Simulation summary

cubic Li2AuTl (F-43m) by PBE -> average volume per atom 18.3 Å³ per atom [experimental value: volume = 17.56 Å³/atom (diffraction)]
monoclinic ordered W0.25Mo0.75 (C2/m), Immm order by PET-OMat-S (machine-learned potential) -> average volume per atom 15.9 Å³ per atom
1T-HfSe2 by LDA -> average volume per atom 23.3 Å³ per atom
tetragonal HfNbO4 (P-4m2) by RPBE -> average volume per atom 11.4 Å³ per atom
orthorhombic YNbPt2 (Amm2) by SevenNet-0 (machine-learned potential) -> average volume per atom 19.6 Å³ per atom
trigonal AuIn (P3m1) by PET-OMAD-S (machine-learned potential) (remark: doubtful: it relaxed to a cell whose proportions differ from the given one's by over 8%) -> average volume per atom 20.9 Å³ per atom
tetragonal LaNiSi (I41md) by LDA -> average volume per atom 19.3 Å³ per atom
rock-salt SnS by PBE -> average volume per atom 24.9 Å³ per atom [experimental value: volume = 24.39 Å³/atom (diffraction)]
orthorhombic BaPbTi2O6 (Amm2), +1.6% uniaxial strain along [001] by PBEsol -> average volume per atom 12.7 Å³ per atom
D03 Fe3Ge by LDA -> average volume per atom 10.9 Å³ per atom [experimental value: Fe3Ge (P63/mmc): volume = 12.21 Å³/atom (diffraction)]
GeSiO4 (F-43m) by PBE -> average volume per atom 19.1 Å³ per atom
monoclinic Cd2ZnTe3 (Cm), -1% uniaxial strain along [001] by Stillinger-Weber (force field) -> average volume per atom 31.9 Å³ per atom
wurtzite GaN (P63mc), +2.4% biaxial strain in the (11-20) plane by PBE -> average volume per atom 12.6 Å³ per atom [experimental value: unstrained GaN (P63mc): volume = 11.52 Å³/atom (diffraction)]
rhombohedral PbSiGe2 (R3m) by SevenNet-l3i5 (machine-learned potential) -> average volume per atom 27.2 Å³ per atom
tetragonal NaMnAs (P4/nmm) by PBEsol -> average volume per atom 19.0 Å³ per atom [experimental value: volume = 20.87 Å³/atom (diffraction)]
orthorhombic Gd6Pt2Ga (Immm) by PBE+U -> average volume per atom 27.1 Å³ per atom
monoclinic Y2HfTiO7 (Cm), -1% biaxial strain in the (010) plane by PBE -> average volume per atom 15.7 Å³ per atom
trigonal CoAgGa (P3m1), spins ferromagnetic by vdW-DF-cx -> average volume per atom 14.3 Å³ per atom
tetragonal ordered Si0.5Ge0.25Sn0.25 (P-4m2), -1.2% biaxial strain in the (001) plane by LDA -> average volume per atom 23.2 Å³ per atom
trigonal Sn4C9Si3 (P3m1) by PET-MAD-S 1.6 (machine-learned potential) -> average volume per atom 12.8 Å³ per atom
β-AgI by MACE-MPA-0+D3(BJ) (machine-learned potential) -> average volume per atom 34.5 Å³ per atom [experimental value: volume = 34.03 Å³/atom (diffraction)]
trigonal Sc2CF2 (P-3m1) by PBEsol -> average volume per atom 12.7 Å³ per atom
fluorite-type CoSi2 (Fm-3m), -1% biaxial strain in the (001) plane by revPBE -> average volume per atom 12.9 Å³ per atom [experimental value: unstrained CoSi2 (Fm-3m): volume = 12.87 Å³/atom (diffraction)]
orthorhombic FeIn2 (Fmmm) by PBE -> average volume per atom 19.7 Å³ per atom
rhombohedral ordered Sn0.25Ge0.375Si0.375 (R3m) by LDA -> average volume per atom 24.3 Å³ per atom
alpha-WO3 (P4/nmm) by LDA -> average volume per atom 13.7 Å³ per atom [experimental value: volume = 13.83 Å³/atom (diffraction)]
WMoO6 (P4/mmm) by PET-MAD-S 1.6 (machine-learned potential) -> average volume per atom 13.6 Å³ per atom
TiSnS4 (P-3m1) by PET-OMat-S+D3(BJ) (machine-learned potential) -> average volume per atom 20.5 Å³ per atom
tetragonal ZrWO5 (I4mm) by CHGNet 0.3.0 (machine-learned potential) -> average volume per atom 20.1 Å³ per atom
cubic ordered Hf0.25Zr0.75O2 (Pm-3m) by r²SCAN -> average volume per atom 10.9 Å³ per atom
CdI2-type HfS2, +0.8% biaxial strain in the (0001) plane by PBE+D3(BJ) -> average volume per atom 21.8 Å³ per atom
orthorhombic HfV3Si8 (Amm2), -0.75% uniaxial strain along [001] by rSCAN -> average volume per atom 13.8 Å³ per atom